First-principles data

## ZnAl2Te4 [I-4], on the lattice of CdAl2Te4
PBEsol results
mean electron mass: 0.17 m_e

## Cd4HgO5 [I4/m]
LDA results
elastic constant C33: 253.2 GPa
elastic constant C44: 43.99 GPa
Poisson's ratio (Hill average): 0.358
longitudinal speed of sound in a polycrystal: 4.918 km/s
transverse speed of sound in a polycrystal: 2.312 km/s
elastic Debye temperature: 331.2 K

## CsMg4P3 [No. 123], on the lattice of CsMg4As3
r2SCAN results
remark: without LO-TO splitting
top optical phonon: 347 cm-1

## Au4ZnGe2 [No. 123]
optB88-vdW results
remark: doubtful: it includes the strain energy of another functional's geometry
energy of formation: 0.07 eV/atom

## LaCuSi [No. 194], -1.5% uniaxial strain along [11-20]
r2SCAN results
remark: without LO-TO splitting
top optical phonon: 294 cm-1

## ZnTe [No. 160]
PBEsol results
remark: doubtful
mean electronic relative permittivity: 8.826
long-wavelength refractive index (mean over directions): 2.971
measured: ZnTe (F-43m): electronic permittivity = 7.28 (300 K), refractive index = 2.98 (at 632 nm)

## Ta2VN3 [No. 38]
SevenNet-0 (machine-learned potential) results
shear modulus (Hill average): 130.1 GPa
Young's modulus (Hill average): 343.3 GPa
Poisson's ratio (Hill average): 0.320
longitudinal speed of sound in a polycrystal: 6.373 km/s
transverse speed of sound in a polycrystal: 3.281 km/s
elastic Debye temperature: 500.8 K

## Mg5OSe4 [I-4m2]
PBEsol results
hole mass (harmonic mean over directions): 1.463 m_e
shear modulus (Hill average): 21.63 GPa
Young's modulus (Hill average): 57.54 GPa
elastic constant C11: 94.89 GPa
elastic constant C12: 44.97 GPa

## RbKCaH4 [No. 107]
r2SCAN results
lattice constant a: 4.441 Å
lattice constant c: 14.48 Å
density: 1.962 g/cm³
mean distance to the nearest neighbour: 2.409 Å
shortest distance from Rb to its first shell of neighbours: 2.798 Å
longest distance from Rb to its first shell of neighbours: 3.144 Å

## Cu2MgSiS4 [No. 7]
PBEsol results
remark: without LO-TO splitting
top optical phonon: 511 cm-1

## WSTe [P-3m1], +1.6% biaxial strain in the (0001) plane
B1WC results
calculated band gap: 0.92 eV

## tetragonal YNbO4
MACE-MPA-0 (machine-learned potential) results
volume: 13.0 Å³/atom
measured: YNbO4 (C2/c): volume = 12.22 Å³/atom (diffraction)